First-principles data

When MgZn2O3 (alloy, P63mc) is measured, the band gap is 3.99 eV (film, optical transmission).
Task: estimate the PBE0 result for MgZn2O3 (P3m1) (at 10 GPa).
Answer: calculated smallest direct gap 3.844 eV